At the DD-r²SCANH level, ErO(NO3) (space group Aem2, orthorhombic) (remark: 4f levels left out) shows a calculated band gap of 6.45 eV.
At the r²SCAN level, CaFe2O4-type magnesium aluminium oxide shows a calculated band gap of 6.27 eV.
At the r²SCAN level, ZnGa2GeN4 (space group Pmn2_1, orthorhombic) shows an atomic volume of 11.4 A^3/atom.
According to r²SCAN+rVV10, HgZnBe2Se4 (space group I-42m, tetragonal) has a highest principal lattice thermal conductivity (LTC) at room temperature from an r2SCAN phonon BTE calculation of 5.51 W/mK and a lattice thermal conductivity relative to bulk for a grain size of 50 nm at room temperature (dispersion-corrected r2SCAN) of 49.8 %.
According to r²SCAN, ZnInAsTe (space group R3m) has a λ (r2SCAN, 0.05 holes/atom) of 0.192, a logarithmic average frequency of the Eliashberg function α²F(ω) from r2SCAN with 0.05 doped holes per atom of 11.1 meV, an anisotropic Tc at a doping of 0.05 holes per atom (r2SCAN) of 0.0 K and a r2SCAN superconducting transition temperature at a doping of 0.05 holes per atom of 0.0 K.
At the r²SCAN0 level, cubic monocalcium silicate perovskite shows a total magnetic moment per atom of 0.00 μ_B/atom.
At the HSE06 level, LiTa3O8 (space group C2/c) shows an atomic volume of 11.5 A^3/atom. Experimentally, it has a volume of 11.41 Å³/atom (diffraction).
According to phonons at Γ and the response to a field (r²SCAN+rVV10), cadmium tin diphosphide chalcopyrite has an AMSET input static dielectric constant ε0 of 13.2 and an effective polar optical phonon energy ħω_po of 39 meV.
According to Boltzmann equation in the hybrid HSE06, with Hg's mass set to 32, HgBeS2 (space group I-42d, tetragonal) (temperature: 300, mass of: Hg, mass: 32.0) has a proportion of lattice thermal conductivity due to interband phonon tunnelling at room temperature (Boltzmann transport, HSE06, modified mass for one element) of 3.93 %, a relative contribution of four-phonon processes to the scattering of heat-carrying modes at room temperature, from the HSE06 Boltzmann transport equation with the atomic mass of one element modified of 17.3 %, a Λ50% of κL accumulation (300 K, BTE, HSE06, one element's mass changed) of 98.1 nm, a lattice thermal conductivity along the a axis at room temperature from the Boltzmann transport equation using HSE06, with the mass of one element altered of 6.69 W/mK, a HSE06 phonon thermal conductivity in the b direction at room temperature from Boltzmann transport theory with one element's mass artificially altered of 6.69 W/mK and a c-axis lattice thermal conductivity κl at room temperature from Boltzmann transport with the HSE06 hybrid functional and a modified mass for one element of 5.71 W/mK.
According to r²SCAN, harmonic, Ni4AlSi3 (space group Pm, monoclinic) has a minimum optical phonon frequency at q = 0 (r2SCAN, imaginary given as negative) of 144 1/cm, a highest Γ-point phonon frequency without LO-TO splitting (r2SCAN) of 429 1/cm, a minimum r2SCAN phonon frequency at cell-doubling zone-boundary points (negative if imaginary) of 57 1/cm, a max. imag. phonon freq. (r2SCAN, listed as negative, 0 if none) of 0 1/cm, a highest frequency in the r²SCAN phonon dispersion of 429 1/cm and a ⟨ωph⟩ (r2SCAN) of 256 1/cm.
According to r²SCAN0, Lu2CdO4 (space group Fd-3m, cubic) has a calculated band gap of 4.93 eV.
According to PBEsol, Sc3GeS2 (space group Immm, orthorhombic) (wavelength: 633, thickness: 10) has a CIE b* of 3, a metric chroma (C*) of 3, a flat-surface solar absorptance of 54 %, a daylight transmittance at a film thickness of 10 nm of 32 %, a spectral width of the hyperbolic region of 0.00 eV and a difference in %R between polarizations (λ = 633 nm) of 4 points.